{"formula": "SrAgI₂Br", "sg": "#5", "xc": "DD-RSH-CAM", "calculated VBM–CBM gap [eV]": 4.7}
{"formula": "Pd₂B", "sg": "#194", "xc": "PET-OMat-S (machine-learned potential)", "atomic volume [Å^3/atom]": 13, "observed": "Pd2B (Pnnm): volume 12.47 Å³/atom (diffraction)"}
{"formula": "TiPdNiGa", "sg": "#216", "xc": "PBEsol", "C44 [GPa]": 72.23, "polarization-averaged intraband plasma energy [eV]": 3.776, "⟨ρλ⟩ (orientational average) [10⁻¹⁶ Ω m²]": 10.49, "VRH Poisson's ratio": 0.422}
{"formula": "In₂Al₃Sb₄As", "sg": "#160", "xc": "HSE06", "formation energy [eV/atom]": -0.3}
{"formula": "BiSbTi4O11", "sg": "Cm", "xc": "r²SCAN", "remark": "doubtful", "hole conductivity effective mass (directional harmonic mean) [mₑ]": 2.156}
{"formula": "ordered Cd₀.₈Hg₀.₂Se", "sg": "#160", "case": "under 2 GPa", "xc": "LDA", "atomic volume [Å^3/atom]": 27}
{"formula": "AuIn5", "sg": "P4/mmm", "xc": "r²SCAN", "remark": "without LO-TO splitting", "highest phonon wavenumber at q = 0 (without LO–TO splitting) [cm-1]": 104}
{"formula": "ScMnFe2Co2", "sg": "Imm2", "xc": "MACE-MPA-0 (machine-learned potential)", "shear modulus (VRH average) [GPa]": 57.03, "isotropic Young's modulus in the Voigt–Reuss–Hill (VRH) scheme [GPa]": 148.4, "highest phonon frequency at q = 0 for the cell used in the calculation [cm-1]": 291.6, "formation energy referenced to the F4̄3m phases of ScMnFe₄ and ScMnCo₄ [meV/atom]": -10.04, "VRH Poisson's ratio": 0.301, "aggregate compressional wave velocity VP [km s⁻¹]": 5.424}
{"formula": "Ca₂ScRuO₆", "sg": "#225", "xc": "r²SCAN", "remark": "not the ground state", "lowest ω_opt(Γ) (< 0 if imaginary) [cm-1]": -223.8}
{"formula": "PdAuZn", "sg": "#8", "case": "(001) plane strained biaxially by -2.25%", "xc": "HSE06", "calculated VBM–CBM gap [eV]": 0.0}
{"formula": "Mo₅Ru₃", "sg": "#65", "xc": "r²SCAN", "calculated density [g/cm3]": 10.85, "mean NN distance [Å]": 2.623, "a [Å]": 6.490, "lattice constant b [Å]": 8.665, "unit-cell parameter c [Å]": 4.263, "avg. NN distance at the Mo site (8 neighbors) [Å]": 2.691}
{"formula": "Na₂In₃BrCl₄", "sg": "#12", "xc": "PBEsol", "remark": "doubtful", "conduction-band effective mass [mₑ]": 0.37}
{"formula": "Sr₂MgCu", "sg": "#99", "case": "lattice fixed to that of Sr₂MgAg", "xc": "PBEsol", "basal-plane ρe-ph at room temperature [uOhm cm]": 26.11, "ρph(300 K) along c [uOhm cm]": 24.17, "λep": 0.322, "electron mean free path (EMFP) at room temperature [nm]": 8.870}
{"formula": "Li₂CuAsS₄", "sg": "#121", "xc": "HISS", "calculated Eg^dir [eV]": 3.079}
{"formula": "La2W4SiGe3C2", "sg": "I4mm", "case": "+1.6% uniaxial strain along [110], other dimensions held", "xc": "r²SCAN", "D(E) averaged from about 0.4 eV below to about 0.4 eV above EF [states/eV per atom]": 0.407, "strain energy [meV/atom]": 5.342, "uniaxial stress (tension positive) [GPa]": 6.230}
{"formula": "ScSbS3", "sg": "R3c", "xc": "r²SCAN", "low-frequency dielectric constant": 22}